Computed values

Calculations on rock-salt SrTe ((001) in-plane biaxial strain of +3%) with WC yield a hole mass (harmonic mean over directions) of 0.342 m_e.

With DFT (PBEsol), we obtain for AlIrRuTi [P4mm, no. 99] (remark: doubtful) a shear modulus (Hill average) of 126.0 GPa, a Young's modulus (Hill average) of 321.5 GPa, an elastic constant C11 of 390.8 GPa, an elastic constant C12 of 167.8 GPa, an elastic constant C13 of 150.1 GPa and an elastic constant C33 of 438.7 GPa.

With PET-OMat-S (machine-learned potential), we obtain for MoVN₂ [P3m1, no. 156] a formation energy of -0.8 eV per atom.

Calculations on W₂TaB₆ [P6/mmm, no. 191] with DFT (PBE) yield a density of states within about 0.2 eV of the Fermi level of 0.447 states/eV per atom.

With MACE-MPA-0 (machine-learned potential), we obtain for InN ((112̄0) in-plane biaxial strain of -2.4%) (remark: without LO-TO splitting) a highest zone-center phonon of 561 cm⁻¹. Experimentally, InN (F-43m) has a highest zone-centre phonon of 457 cm⁻¹ (film, Raman scattering).

Calculations on ferroelectric NbLiO₃ (-3% strain along [112̄0], no Poisson relaxation) with PBE0@PBE yield a calculated smallest direct gap of 6.149 eV. Measurements on unstrained NbLiO3 (R3c) find a smallest direct gap of 4.12 eV (optical absorption).

With MACE-MPA-0 (machine-learned potential), we obtain for Hf2ZrCrN4 [Pmm2] a lowest optical phonon at the zone centre (negative if imaginary) of 85.41 cm⁻¹.

Calculations on In₅NaS₈ [F4̄3m, no. 216] with DFT (PBE) yield a volume of 25 Å³ per atom.

Calculations on 4H-SiC (under 5 GPa) with DFT (PBE) yield a calculated band gap of 2.2 eV. In experiments on SiC (4H polytype, P63mc) at ambient pressure, the band gap is 3.26 eV.

Calculations on In₃Ag₇ [P3m1, no. 156] ((0001) in-plane biaxial strain of -0.75%) with PBE+D3(BJ)+SOC yield a density of states within about 0.2 eV of the Fermi level of 0.328 states/eV per atom.

Calculations on Pb₂Si₃C₃Sn₂ [R3m, no. 160] with DFT (PBE) yield a volume of 19 Å³ per atom.

With MACE-MPA-0 (machine-learned potential), we obtain for ZrP₂S₆ [Fdd2, no. 43] a lowest optical phonon at the zone centre (negative if imaginary) of 26.10 cm⁻¹.